Simulation summary

With vdW-DF2, we obtain for SrZnO2 (space group R-3m, #166) a V/N of 14.3 A^3/atom. As measured, SrZnO2 (Pnma) has a volume of 13.90 Å³/atom (diffraction).
Calculations on SrMg5Sb4 (space group P-3m1, #164) with PBEsol yield a V/N of 27.8 A^3/atom.
Calculations on GaB2N2P (space group I-4m2, #119) with PET-OMAD-S (machine-learned potential) yield a V/N of 9.5 A^3/atom.
With r²SCAN+D3(BJ), we obtain for MoN2 (space group P6422, #181) a V/N of 20.3 A^3/atom.
With HSE06, we obtain for Zr2O (space group Pnnm, #58) a V/N of 15.7 A^3/atom.
With LDA, we obtain for BaCaSbBr (space group R-3m, #166) a V/N of 35.4 A^3/atom.
With PBEsol, we obtain for Ba3HfTiSnO9 (space group P3m1) a V/N of 13.6 A^3/atom.
Calculations on InAl4N5 (space group Imm2, #44) (-3% (001) biaxial strain) with PBEsol yield a V/N of 11.0 A^3/atom.